{"compound": "Ni2LuB2C", "space_group": "I4/mmm", "method": "r2SCAN+rVV10", "longitudinal sound speed cl [km/s]": 6.06, "vT [km/s]": 3.11, "ΘD [K]": 470, "observed": "Debye temperature 360 K (calorimetric, specific heat)"}
{"compound": "KF", "space_group": "Fm-3m", "method": "LAK", "longitudinal sound speed cl [km/s]": 5.11, "vT [km/s]": 2.76, "ΘD [K]": 335, "observed": "longitudinal speed of sound 4.64 km/s (298 K), transverse speed of sound 2.609 km/s (rock salt, 298 K, Hill average of single-crystal constants, ultrasonic pulse), Debye temperature 336 K (cubic)"}
{"compound": "halite (NaCl)", "method": "rVV10", "longitudinal sound speed cl [km/s]": 4.81, "vT [km/s]": 2.74, "ΘD [K]": 320, "observed": "longitudinal speed of sound 4.51 km/s (halite), transverse speed of sound 2.605 km/s (rock salt, 295 K, Hill average of measured single-crystal constants, ultrasonic pulse), Debye temperature 280 K (calorimetric, fit at T near theta/2)"}
{"compound": "hcp Re", "method": "r2SCAN+D3", "longitudinal sound speed cl [km/s]": 5.52, "vT [km/s]": 2.95, "ΘD [K]": 401, "observed": "longitudinal speed of sound 5360 m/s (hcp, 293 K), transverse speed of sound 2.93 km/s (hcp), Debye temperature 416 K (low-temperature value)"}
{"compound": "α-Hf", "method": "vdW-DF2", "longitudinal sound speed cl [km/s]": 3.70, "vT [km/s]": 2.02, "ΘD [K]": 234, "observed": "longitudinal speed of sound 3840 m/s (polycrystal), transverse speed of sound 2000 m/s (hcp), Debye temperature 252 K (hex)"}
{"compound": "Ni2TmB2C", "space_group": "I4/mmm", "method": "optB86b-vdW", "longitudinal sound speed cl [km/s]": 5.96, "vT [km/s]": 3.02, "ΘD [K]": 453, "observed": "Ni2TmB2C (phase not stated): Debye temperature 320 K (1.5 to 400 K, calorimetric, specific heat)"}
{"compound": "half-Heusler CoZrSb", "method": "revPBE+D3", "longitudinal sound speed cl [km/s]": 5.70, "vT [km/s]": 3.28, "ΘD [K]": 412, "observed": "longitudinal speed of sound 5.488 km/s (half-Heusler, ceramic), transverse speed of sound 3.192 km/s, Debye temperature 392 K (polycrystal, from elastic constants, from speeds of sound)"}
{"compound": "CaF2-type CoSi2", "method": "AM05", "longitudinal sound speed cl [km/s]": 7.69, "vT [km/s]": 3.88, "ΘD [K]": 556, "observed": "Debye temperature 520 K (calorimetric, low-temperature specific heat)"}
{"compound": "Ni3Sn-type Mg0.75Cd0.25", "method": "revPBE", "longitudinal sound speed cl [km/s]": 4.30, "vT [km/s]": 2.36, "ΘD [K]": 276, "observed": "Debye temperature 290 K (calorimetric, low-temperature limit)"}
{"compound": "PdPb2", "space_group": "I4/mcm", "method": "vdW-DF2", "longitudinal sound speed cl [km/s]": 2.36, "vT [km/s]": 0.894, "ΘD [K]": 98.7, "observed": "Debye temperature 147 K (single crystal, calorimetric, normal-state low-temperature specific heat)"}
{"compound": "La2O6S", "space_group": "C2/c", "method": "vdW-DF-cx", "longitudinal sound speed cl [km/s]": 5.51, "vT [km/s]": 2.77, "ΘD [K]": 386, "observed": "Debye temperature 360 K (powder, calorimetric, common value for Y, La and Eu compounds, +/-50 K, heat-pulse calorimetry)"}
{"compound": "marcasite-type RuSb2", "space_group": "Pnnm", "method": "OFR2", "longitudinal sound speed cl [km/s]": 5.24, "vT [km/s]": 3.10, "ΘD [K]": 366, "observed": "Debye temperature 359 K (single crystal, calorimetric, specific heat)"}
{"compound": "alpha-InCuSe2", "method": "r2SCAN+rVV10", "longitudinal sound speed cl [km/s]": 4.06, "vT [km/s]": 1.99, "ΘD [K]": 228, "observed": "longitudinal speed of sound 4.143 km/s (polycrystal, 295 K, ultrasonic pulse-echo), transverse speed of sound 1.982 km/s (polycrystal, 295 K, ultrasonic pulse-echo), Debye temperature 222 K (limit T to 0 K)"}
{"compound": "C15 Bi2Rb", "method": "r2SCAN+rVV10", "longitudinal sound speed cl [km/s]": 2.51, "vT [km/s]": 1.19, "ΘD [K]": 120, "observed": "Debye temperature 127 K (single crystal, calorimetric, low-temperature specific heat)"}
{"compound": "chalcopyrite CdGeAs2", "method": "BEEF-vdW", "longitudinal sound speed cl [km/s]": 4.01, "vT [km/s]": 2.23, "ΘD [K]": 245, "observed": "longitudinal speed of sound 3.78 km/s, Debye temperature 257 K (chalcopyrite, 4.2 K, from elastic constants)"}
{"compound": "Cu2CaBa2Tl2O8", "space_group": "I4/mmm", "method": "vdW-DF2", "longitudinal sound speed cl [km/s]": 4.46, "vT [km/s]": 2.46, "ΘD [K]": 322, "observed": "Debye temperature 254 K (Tl-2212, polycrystal, calorimetric, low-temperature limit, low-temperature specific heat)"}
{"compound": "NaCl-type KI", "method": "revPBE", "longitudinal sound speed cl [km/s]": 2.32, "vT [km/s]": 1.33, "ΘD [K]": 118, "observed": "longitudinal speed of sound 2.536 km/s (rock salt, single crystal, 295 K, Hill average of single-crystal constants, ultrasonic pulse), transverse speed of sound 1.382 km/s (rock salt, single crystal, 295 K, Hill average of single-crystal constants, ultrasonic pulse), Debye temperature 132 K (rocksalt, calorimetric, low-temperature limit)"}
{"compound": "orthorhombic ZnSb", "method": "OFR2", "longitudinal sound speed cl [km/s]": 3.98, "vT [km/s]": 2.31, "ΘD [K]": 264, "observed": "longitudinal speed of sound 3.912 km/s (300 K, Hill average of the ultrasonic elastic constants of Balazyuk et al.), transverse speed of sound 2.206 km/s (polycrystal, 295 K, ultrasonic pulse-echo), Debye temperature 225 K (orthorhombic, 80 K)"}
{"compound": "CuCs2Cl4", "space_group": "Pnma", "method": "r2SCAN+D4", "longitudinal sound speed cl [km/s]": 2.53, "vT [km/s]": 1.24, "ΘD [K]": 128}
{"compound": "InPd", "space_group": "Pm-3m", "method": "vdW-DF3-opt2", "longitudinal sound speed cl [km/s]": 3.93, "vT [km/s]": 1.68, "ΘD [K]": 214}
{"compound": "magnetite (Fe3O4)", "method": "revPBE", "longitudinal sound speed cl [km/s]": 6.70, "vT [km/s]": 3.19, "ΘD [K]": 482, "observed": "longitudinal speed of sound 7.38 km/s (magnetite), transverse speed of sound 3407 m/s, or 3.407 km/s (magnetite, inverse spinel, single crystal, isotropic aggregate average from single-crystal constants, GHz ultrasonic interferometry), Debye temperature 314 K (300 to 800 K, effective value for Fe on octahedral B site only, from recoil-free fraction, Mössbauer line areas)"}
{"compound": "hcp Zn", "method": "r2SCAN+D4", "longitudinal sound speed cl [km/s]": 4.39, "vT [km/s]": 2.47, "ΘD [K]": 331, "observed": "longitudinal speed of sound 4170 m/s (298 K, rolled), transverse speed of sound 2.41 km/s (293 K, isotropic solid), Debye temperature 235 K (approximate value)"}
{"compound": "SmCrO3", "space_group": "Pnma", "method": "BEEF-vdW", "longitudinal sound speed cl [km/s]": 6.41, "vT [km/s]": 3.54, "ΘD [K]": 516}
{"compound": "full-Heusler SnZrNi2", "method": "rVV10", "longitudinal sound speed cl [km/s]": 4.92, "vT [km/s]": 2.32, "ΘD [K]": 304, "observed": "Debye temperature 318 K (calorimetric, low-temperature specific heat)"}
{"compound": "GdRh2Si2", "space_group": "I4/mmm", "method": "BEEF-vdW", "longitudinal sound speed cl [km/s]": 5.64, "vT [km/s]": 3.26, "ΘD [K]": 419}
{"compound": "Yb", "space_group": "Fm-3m", "method": "r²SCAN", "longitudinal sound speed cl [km/s]": 2.10, "vT [km/s]": 1.18, "ΘD [K]": 106, "observed": "Yb (fcc, Fm-3m): longitudinal speed of sound 1820 m/s, or 1.82 km/s; Yb (phase not stated): Debye temperature 118 K (low-temperature value)"}
{"compound": "zinc-blende InAs", "method": "MS2", "longitudinal sound speed cl [km/s]": 4.08, "vT [km/s]": 2.22, "ΘD [K]": 239, "observed": "longitudinal speed of sound 4.2 km/s, transverse speed of sound 2.35 km/s, Debye temperature 251 K (zincblende, 0 K, from elastic constants)"}
{"compound": "bromargyrite (AgBr)", "method": "OFR2", "longitudinal sound speed cl [km/s]": 3.06, "vT [km/s]": 1.22, "ΘD [K]": 141, "observed": "longitudinal speed of sound 3.06 km/s (low temperature, LA phonon velocity near zone centre), Debye temperature 144 K (298 K, calorimetric, fitted to room-temperature data)"}
{"compound": "rock-salt VN", "method": "OFR2", "longitudinal sound speed cl [km/s]": 9.43, "vT [km/s]": 5.14, "ΘD [K]": 828, "observed": "Debye temperature 420 K (B1, calorimetric, computed per mole of metal atoms, not per mole of all atoms, low-temperature specific heat)"}
{"compound": "B1 RbF", "method": "GGA-PBEsol", "longitudinal sound speed cl [km/s]": 3.51, "vT [km/s]": 1.92, "ΘD [K]": 224, "observed": "longitudinal speed of sound 3.42 km/s (rock salt, polycrystal), transverse speed of sound 1.828 km/s (rock salt, 295 K, Hill average of single-crystal constants, ultrasonic pulse), Debye temperature 212 K (NaCl structure, 298 K, from elastic constants, from room-temperature elastic constants)"}
{"compound": "spinel Rh2CuS4", "space_group": "Fd-3m", "method": "r2SCAN+D3", "longitudinal sound speed cl [km/s]": 5.54, "vT [km/s]": 2.53, "ΘD [K]": 332}
{"compound": "wurtzite BeO", "method": "revTPSS", "longitudinal sound speed cl [km/s]": 11.9, "vT [km/s]": 7.21, "ΘD [K]": 1239, "observed": "longitudinal speed of sound 12.05 km/s (bromellite, polycrystal, 298 K, ultrasonic interferometry), transverse speed of sound 7.03 km/s (ceramic, Thermalox grade, sample density 2.84 g/cm3), Debye temperature 1173 K (approximate)"}